[PBEsol] tetragonal Ba2 Ca6 La3 Sr1 (No. 107), (110)-plane biaxial strain: +3%, cell clamped out of plane (remark: without LO-TO splitting): top optical phonon = 149 cm-1
[PET-OMAD-S (machine-learned potential)] cubic Ru1 V3 (No. 223) (remark: without LO-TO splitting): top optical phonon = 331 cm-1
[GAM] In3Al2P2Sb3 (R3m), +3% biaxial strain in the (0001) plane, other dimensions held (remark: without LO-TO splitting): top optical phonon = 397 cm-1
[PBEsol] rhombohedral Cu2 Pd1 Sn4 (No. 166) (remark: without LO-TO splitting): top optical phonon = 198 cm-1
[r²SCAN] tetragonal As2 Bi1 Ga4 P1 (No. 82), -0.8% biaxial strain parallel to (110) (remark: without LO-TO splitting): top optical phonon = 337 cm-1
[PBEsol] hexagonal Ag2 Ba1 (No. 191) (remark: without LO-TO splitting): top optical phonon = 136 cm-1
[PBEsol] Mo4Ru3Al (P4/mmm) (remark: without LO-TO splitting): top optical phonon = 344 cm-1
[r²SCAN] SiGe (P21), -1% uniaxial strain along [100] (remark: without LO-TO splitting): top optical phonon = 476 cm-1; vs observed: Si0.5Ge0.5 (diamond-type random alloy, Fd-3m): highest zone-centre phonon 490 cm⁻¹ (film, 300 K, Raman scattering)
[r²SCAN] trigonal C4 Si1 Ta1 Ti2 (No. 156), -2.4% strain along the [0001] axis, no transverse cell relaxation (remark: without LO-TO splitting): top optical phonon = 792 cm-1
[PBEsol] rhombohedral Li3 S3 Sb1 Te1 (No. 160) (remark: without LO-TO splitting): top optical phonon = 416 cm-1
[PBEsol] rhombohedral Ge4 Ni1 Pt3 Ti4 (No. 160) (remark: without LO-TO splitting): top optical phonon = 306 cm-1
[MACE-MPA-0 (machine-learned potential)] tetragonal Ag1 Cr1 Ni2 (No. 123), at 5 gigapascals (remark: without LO-TO splitting): top optical phonon = 272 cm-1
[r²SCAN] delta-Pd₂Al₃ (No. 164), +2% biaxial strain parallel to (112̄0) (remark: without LO-TO splitting): top optical phonon = 324 cm-1
[r²SCAN] monoclinic Ge3 Nb4 Sn1 (No. 6) (remark: without LO-TO splitting): top optical phonon = 281 cm-1
[PBEsol] MgScTi2N (P4/mmm) (remark: without LO-TO splitting): top optical phonon = 571 cm-1
[Stillinger-Weber (force field)] tetragonal Cd1 Hg1 Te2 (No. 115), at 8 gigapascals (remark: without LO-TO splitting): top optical phonon = 227 cm-1
[PBEsol] TiAlSe (P4/nmm) (remark: without LO-TO splitting): top optical phonon = 435 cm-1
[r²SCAN] rhombohedral Al7 As2 Sb5 (No. 160), +1% uniaxial strain parallel to [112̄0] (remark: without LO-TO splitting): top optical phonon = 365 cm-1
[PBEsol] monoclinic Hg1 Li2 S2 Se2 Si1 (No. 5) (remark: without LO-TO splitting): top optical phonon = 513 cm-1
[PBEsol] beta-cristobalite silica (No. 122), +1% uniaxial strain parallel to [110] (remark: without LO-TO splitting): top optical phonon = 1114 cm-1; vs observed: unstrained SiO2 (rutile (stishovite), P42/mnm): highest zone-centre phonon 967 cm⁻¹ (Raman scattering)
[SevenNet-0 (machine-learned potential)] cubic Ba2 Fe1 La1 O6 (No. 225), lattice parameters set to Ba₂ScFeO₆ values (remark: without LO-TO splitting): top optical phonon = 834 cm-1
[PBEsol] orthorhombic Al1 Ba1 Li2 S4 (No. 23) (remark: without LO-TO splitting): top optical phonon = 410 cm-1
[PET-OMat-S (machine-learned potential)] orthorhombic Ga5 In1 P6 (No. 25) (remark: without LO-TO splitting): top optical phonon = 370 cm-1
[PBEsol] rhombohedral Pb3 S3 Se2 Zn2 (No. 166) (remark: without LO-TO splitting): top optical phonon = 240 cm-1
[HSE06] tetragonal Cd1 La2 Mg1 (No. 123) (remark: without LO-TO splitting): top optical phonon = 199 cm-1
[r²SCAN] tetragonal B1 Co2 Ni1 Y1 (No. 123) (remark: without LO-TO splitting): top optical phonon = 607 cm-1
[PET-MAD-S 1.6+D3(BJ) (machine-learned potential)] rhombohedral Hg1 Mg1 S4 Zn2 (No. 160) (remark: without LO-TO splitting): top optical phonon = 390 cm-1
[HSE06+D3] monoclinic magnesium metastannate (MgSnO₃) (No. 11) (remark: without LO-TO splitting): top optical phonon = 776 cm-1
[r²SCAN] orthorhombic ruthenium monosilicide (RuSi) (No. 62), lattice parameters set to PtSi values (remark: without LO-TO splitting): top optical phonon = 333 cm-1
[r²SCAN] cubic Au1 Ba1 Sb1 Sr1 (No. 216) (remark: without LO-TO splitting): top optical phonon = 104 cm-1
[PET-MAD-S 1.6 (machine-learned potential)] cubic magnesium polonide (MgPo) (No. 216) (remark: without LO-TO splitting): top optical phonon = 225 cm-1
[PBEsol] SrLaNaSSe2 (Cmcm), on the lattice of SrLaAgSSe2 (remark: without LO-TO splitting): top optical phonon = 314 cm-1